According to DFT (PBEsol), a two-dimensional crystal of Se2 Ti1 has a work function of 5.3 eV. According to PET-OMat-S (machine-learned potential), a neutral cobalt monovacancy in Al4 Co2 Cu1 Ni1 in No. 123 (32-atom supercell, elemental reference states) has a formation energy of 1.0 eV. At the SevenNet-0 (machine-learned potential) level, a neutral aluminum-on-cobalt antisite defect in Al5 Co1 Cu3 Ni1 in No. 99 (40-atom supercell, elemental reference states) (remark: doubtful: it relaxed to a cell whose proportions differ from the given one's by over 8%) shows a formation energy of 1.7 eV. At the rev-vdW-DF2 level, ruthenium replacing germanium in hexagonal GeSb<sub>4</sub>Te<sub>7</sub> in No. 164 (1 out of 4) shows a calculated gap between filled and empty levels of 0.110 eV. According to r2SCAN+D3(BJ), a two-dimensional crystal of Ba1 S1 Se1 in No. 63 (1 ML) has a formation energy of -1.6 eV per atom. According to PBEsol+DMFT, a neutral Al vacancy in Co7Al in Fm-3m (32-atom cell) has a largest lasting moment of a d shell in the paramagnet of 0.847 μB and a largest instantaneous moment of a d shell of 1.636 μB. At the DFT (PBEsol) level, the (110) surface of Nb1 Ti1 V1 in No. 129 (d<sub>slab</sub> = 4.5 Å) shows a work function of 4.5 eV. At the r2SCAN+D3(BJ)-ATM level, S8 Se2 Ta1 W4 in No. 8 shows a density of states within about 0.4 eV of the Fermi level of 0.223 states/eV per atom. According to DD-r2SCANH, Ag1 Al1 S2 in No. 156 has a calculated widest gap near the Fermi level of 3.231 eV and a calculated gap between filled and empty levels of 3.231 eV. When Ag1 Al1 S2 (chalcopyrite, I-42d) is measured, the band gap is 3.13 eV. At the DD-RSH-CAM level, Pb substituting for Si in MgSiO3 post-perovskite in Cmcm (25% Pb) (remark: doubtful) shows a calculated widest gap near the Fermi level of 4.434 eV. When undoped MgSiO3 (enstatite, Pbca) is measured, the band gap is 8.8 eV (300 K, normal-incidence specular reflectance). At the r2SCAN meta-GGA level, Pt1 Sc1 Sn1 in No. 189 shows a reflectance at 589 nm of 49.93 %, a refractive index at 589 nm of 4.316, an extinction coefficient at 589 nm of 2.495, a refractive index at 193 nm of 1.599 and an extinction coefficient at 193 nm of 2.280. According to r2SCAN meta-GGA, the (001) surface of AlVO4 in C2/m (6.0 Å film) has an ionization energy of 7.4 eV. According to r2SCAN meta-GGA, a neutral Au vacancy (site 1 of 3) in Ni3Au3InSn5 in P3m1 (36-atom cell) has a density of states within about 0.4 eV of the Fermi level of 0.444 states/eV per atom. At the vdW-DF-cx level, the (0001) surface of Co3 Ti4 in No. 176 (d<sub>slab</sub> = 4.2 Å) shows a work function of 2.7 eV. According to DFT (PBEsol), a neutral cobalt monovacancy in Co1 Rh7 in No. 225 (32-atom supercell) (remark: not the ground state; doubtful) has a net spin moment of the cell of 10.74 μB. At the HSE06 hybrid DFT level, orthorhombic CuGeO<sub>3</sub> (remark: not the ground state) shows a calculated widest gap near the Fermi level of 3.328 eV, a calculated gap between filled and empty levels of 3.328 eV and a largest spin moment on one atom of 0.775 μB. When it is measured, the band gap is 3.5 eV (orthorhombic chain germanate, optical absorption). At the DFT-LDA level, a two-dimensional crystal of Hf1 S2 Se2 V1 in No. 6 (2 monolayers) shows a density of states within about 0.2 eV of the Fermi level of 0.540 states/eV per atom, a spin polarisation near the Fermi level of 81.44 % and a largest spin moment on one atom of 1.037 μB. At the OFR2 level, K2PdNiH6 in P-3m1 shows a density of states within about 0.4 eV of the Fermi level of 0.100 states/eV per atom. At the HISS level, Bi3 Se3 Te1 in No. 11 shows a calculated band gap of 0.0 eV. According to DFT (PBEsol), C substituting for N (site 1 of 8) in ZrTiN2 in P4mm (12.5% C) has a density of states within about 0.4 eV of the Fermi level of 0.391 states/eV per atom. According to HSE06 hybrid DFT, the (001) surface of B1 Hf2 N1 in No. 63 (d<sub>slab</sub> = 9.5 Å) has a density of states within about 0.2 eV of the Fermi level of 0.350 states/eV per atom. According to DFT (PBEsol), a neutral fluorine monovacancy (next to 1 Sc and 1 Sn) in F5 Sc1 Sn1 in No. 15 (28-atom supercell) has a net spin moment of the cell of 1 μB and a largest spin moment on one atom of 0.123 μB. At the SevenNet-l3i5 (machine-learned potential) level, a neutral bismuth-on-copper antisite defect (3-fold site) in Bi1 Cu4 P10 in No. 160 (30-atom supercell, elemental reference states) shows a formation energy of 1.1 eV. According to r2SCAN+rVV10, BaZrO3 in R-3 (remark: doubtful: it includes the strain energy of another functional's geometry) has a formation energy of -3.6 eV per atom. When BaZrO3 (Pm-3m) is measured, the formation enthalpy is -1780 kJ/mol, or -3.689 eV/atom (298 K, Barin's thermochemical tables).